Simulation summary

We ran r2SCAN+rVV10 on MgMnNi₄Au₂N₂ (I4/mmm) (ε_biax = -1% in the (100) plane) (remark: not the ground state) and found that its net moment is 0.38 μB per atom. We ran r2SCAN+D3(BJ) on V₂TiMoS₈ (Pmm2) and found that its net moment is 0.14 μB per atom. We ran PBEsol+U on Cs₂MoOBr₅ (I4mm) (ε_biax = +3% in the (001) plane) and found that its net moment is 0.11 μB per atom. We ran r²SCAN on Fe₂InPb (Imm2) and found that its net moment is 1.25 μB per atom. Experiment gives FePd (alloy, Fm-3m) a saturation moment per atom of 1.685 μB (magnetic induction). When FePd (I4₁/amd) is calculated with GGA-PBEsol, the net moment is 1.63 μB per atom. We ran HSE06 on Cd3Cu2ZnO6 (C2) and found that its net moment is 0.17 μB per atom. We ran vdW-DF2 on KFe₂IO₆ (R3) and found that its net moment is 0.00 μB per atom. We ran HSE06 on KTiF₂Cl₂ (P4/mmm) and found that its net moment is 0.17 μB per atom. In the lab, CoPd3 (phase not stated) shows a saturation moment per atom of 0.84 μB. When CoPd3 (I4/mmm) is calculated with GGA-PBEsol, the net moment is 0.74 μB per atom. We ran mBEEF on MnGaSn (I4mm) (ε_biax = +1.5% in the (001) plane) and found that its net moment is 0.00 μB per atom. We ran r2SCAN+D3(BJ) on V₄Se₃S₅ (Cm) and found that its net moment is 0.34 μB per atom. As measured, Mn2CoSn (F-43m) has a saturation moment per atom of 0.745 μB (polycrystal, 5 K, SQUID). When Mn₂CoSn (F4̄3m) is calculated with r²SCAN, the net moment is 2.25 μB per atom.